First-principles data

When LiNbO3-type nickel titanate is calculated with mBJ, the net spin moment is 0.00 μB per atom. Experiment gives NiTiO3 (R-3) a saturation moment per atom of 0.446 μB (in a saturating field, 1.5 K, pulsed-field magnetisation). We ran r2SCAN on monoclinic AgCoF$_{11}$Hf$_2$ (#12) and found that its net spin moment is 0.20 μB per atom. We ran PBE+U on monoclinic NbO$_8$TiV$_2$ (#6) and found that its net spin moment is 0.24 μB per atom. When monoclinic Co$_2$IrPt (#12) (+2% biaxial strain in the (001) plane) is calculated with PBEsol, the net spin moment is 1.05 μB per atom. When tetragonal NbO$_4$Ru (#119) is calculated with RPBE (remark: doubtful), the net spin moment is 0.08 μB per atom. We ran LAK on La3TiAl2O9 (P4/mmm) (remark: doubtful) and found that its net spin moment is 0.06 μB per atom. We ran WC on tetragonal NiRu (#123) (on the lattice of RuIr) and found that its net spin moment is 0.00 μB per atom. When hexagonal CuNi (#187) is calculated with WC (remark: doubtful), the net spin moment is 0.08 μB per atom.